C16H14O10 (P-1): theory against experiment

Volume. Experiment gives 9.72 Å³/atom (296 K, diffraction). Calculations give 8.83 Å³/atom with r2SCAN+rVV10.